First-principles data

Experiment gives Si3N4 (c (cubic), Fd-3m) a band gap of 4.8 eV. When β-Si3N4 (P63/m symmetry prior to optimization) is calculated with revPBE, the computed Eg^dir is 4.579 eV.
We ran DFT-r2SCAN on MgCo2O4 (Pmmn) (-3.6% biaxial strain in the (100) plane, other dimensions held) and found that its energy difference ΔE with respect to the unstrained lattice is 35.83 meV atom⁻¹ and its average in-plane stress (tensile positive) is -18.21 GPa.
When layered MnLi2O3 (C2/m, No. 12) (uniaxial [100] strain of +1.5%) is calculated with DFT-PBEsol (remark: not the ground state), the magnetic moment is 0.50 μB per atom.
When Mg2ZnO3 (P-3m1) (+1.6% uniaxial strain along [1-100], other dimensions held) is calculated with HSE06@PBE, the computed Eg^dir is 4.976 eV.
When HgNdMgNa (F-43m, No. 216) (uniaxial [001] strain of +2%) is calculated with DFT-r2SCAN (remark: not the ground state), the density of states within about 0.2 eV of the Fermi energy is 1.846 states/eV per atom, the mean magnitude of the group velocity on the Fermi surface is 1.683 10⁵ m/s, the spin polarisation near the Fermi level is 49.70 %, the highest spin moment of any atom is 3.287 μ_B, the energy difference ΔE with respect to the unstrained lattice is 0.136 meV atom⁻¹ and the uniaxial stress (tension positive) is 0.146 GPa.
We ran MACE-MPA-0 (machine-learned potential) on GaScO3 (C2/m, No. 12) and found that its lowest optical-branch frequency at the BZ center (negative for an imaginary mode) is 95.43 cm⁻¹.
When ZrTiGeSi3 (C222, No. 21) is calculated with PET-OMat-S (machine-learned potential), the E_f is -0.49 eV atom⁻¹.
We ran DFT-PBEsol on NbW2CrC4 (Pmm2, No. 25) and found that its a-axis length is 2.877 Å, its lattice parameter b is 5.584 Å, its cell length c is 5.008 Å, its crystal density is 11.57 g/cc and its avg. NN distance rNN is 2.134 Å.
We ran HSE06@PBE on Hf2SrBaO6 (Amm2, No. 38) (ε_biax = +2% in the (001) plane) and found that its computed Eg^dir is 5.457 eV.
We ran DFT-PBE on AlGaNP (Pmm2, No. 25) and found that its Fermi-level density of states is 0.026 states/eV per atom.
When Na3AgO (Pm-3m) (-2.4% biaxial strain in the (001) plane, other dimensions held) is calculated with HSE06@PBE, the computed Eg^dir is 1.377 eV.
We ran DFT-r2SCAN on GaSb3N4 (P-43m, No. 215) and found that its density of states within about 0.2 eV of the Fermi energy is 0.425 states/eV per atom.
We ran rigid-ion Morse (force field) on Al3ScO6 (R3, No. 146) and found that its bulk modulus is 249 GPa.
We ran DFT-PBEsol on NbSi7C8 (P3m1, No. 156) and found that its density of states within about 0.4 eV of the Fermi energy is 0.132 states/eV per atom.
Experiment gives InN (P63mc) a volume of 15.39 Å³/atom (diffraction). When wurtzite InN is calculated with PBE+D3(BJ), the volume is 16.0 A^3/atom.
We ran DFT (LDA) on Sn2Ge5C (R3m) (remark: without LO-TO splitting) and found that its top zone-centre optical mode is 605 cm⁻¹.
When Heusler InAg2Li is calculated with rVV10, the density of states within about 0.2 eV of the Fermi energy is 0.293 states/eV per atom and the mean magnitude of the group velocity on the Fermi surface is 12.02 10⁵ m/s.
When FeNb2B2 (Pmc21, No. 26) is calculated with DFT-PBE, the a-axis length is 3.287 Å, the lattice parameter b is 5.901 Å and the cell length c is 5.932 Å.
When PbAuYMg (F-43m, No. 216) is calculated with PET-OMat-S (machine-learned potential) (remark: without LO-TO splitting), the top zone-centre optical mode is 171 cm⁻¹.
We ran DFT-PBEsol on InBAsSb (Pmm2, No. 25) and found that its maximum first-shell B–neighbour separation r_max is 2.066 Å.
When K4AgAuBi2 (C2/m) (-0.5% biaxial strain in the (100) plane) is calculated with PBE+D3(BJ), the hole effective mass (harmonic mean over directions) is 1.382 m0, the energy difference ΔE with respect to the unstrained lattice is 0.155 meV atom⁻¹ and the average in-plane stress (tensile positive) is -0.151 GPa.
When CsCdAs3O6 (R3) is calculated with MACE-MPA-0 (machine-learned potential), the E_f is -1.41 eV atom⁻¹.
When ZnSiN2 (P3m1, No. 156) (under an applied pressure of 6 GPa) is calculated with MACE-MPA-0 (machine-learned potential), the lowest optical-branch frequency at the BZ center (negative for an imaginary mode) is 159.7 cm⁻¹.
We ran PW91 on Cs3Rb (Fm-3m) (-1% biaxial strain in the (111) plane) and found that its density of states within about 0.2 eV of the Fermi energy is 0.752 states/eV per atom and its mean magnitude of the group velocity on the Fermi surface is 5.678 10⁵ m/s.